Computed values

rutile TiO2 in P42/mnm
functional: MACE-MPA-0+D3(BJ) (machine-learned potential)
enthalpy of formation: -3.22 eV atom⁻¹
experimental value: formation enthalpy = -943.9 kJ/mol (298 K, CODATA review of thermochemical data)

FeS in P63/mmc
functional: GGA-PBE
lattice parameter a: 3.333 Å
cell parameter along the c axis: 5.098 Å
mass per unit volume: 5.953 g/cm³
nearest-neighbor distance averaged over all atoms: 2.308 Å
experimental value: a = 3.43, c = 5.68 Å (diffraction); FeS (α, P-62c): density = 4.74 g/cm³

In2AlSb3 in P3m1
functional: PET-OMAD-S+D3(BJ) (machine-learned potential)
volume per atom: 31.5 Å^3/atom

Ga4SnO8 in C2/m
functional: GGA-PBE
volume per atom: 12.2 Å^3/atom

MnCoNiPb in F-43m
functional: GGA-PBE
remark: without LO-TO splitting
highest phonon wavenumber at q = 0 (without LO–TO splitting): 196 1/cm

monoclinic Al2Ga2P2AsSb in #8
functional: GLLB-SC
theoretical band gap Eg: 1.13 eV

monoclinic CuCd3Zn4O8 in #8
functional: GGA-PBEsol
mass per unit volume: 6.256 g/cm³
nearest-neighbor distance averaged over all atoms: 2.001 Å
lattice parameter a: 11.97 Å
b lattice parameter: 6.650 Å
cell parameter along the c axis: 5.272 Å
β (conventional cell): 90.62 degrees

θ-Ni2Si in #194
functional: GGA-PBE
volume per atom: 11.0 Å^3/atom
experimental value: volume = 10.22 Å³/atom (diffraction)

Ti4WCN4 in P3m1
functional: PET-OMat-S (machine-learned potential)
enthalpy of formation: -1.06 eV atom⁻¹

rhombohedral Hg2AsI in #160
functional: GGA-PBEsol
D(E) averaged from about 0.2 eV below to about 0.2 eV above EF: 0.091 states/eV per atom

monoclinic WMo4S10 in #8
functional: DFT-LDA
theoretical band gap Eg: 0.72 eV
experimental value: Mo0.8W0.2S2 (alloy, P63/mmc): optical gap = 1.82 eV (monolayer, PL emission energy, photoluminescence)

orthorhombic In2GaAlAs4 in #25, +3.6% biaxial strain in the (010) plane
functional: GGA-PBEsol
lattice parameter a: 4.303 Å
b lattice parameter: 4.073 Å
cell parameter along the c axis: 12.19 Å
mass per unit volume: 4.866 g/cm³
nearest-neighbor distance averaged over all atoms: 2.560 Å
shortest Ga nearest-neighbour distance: 2.508 Å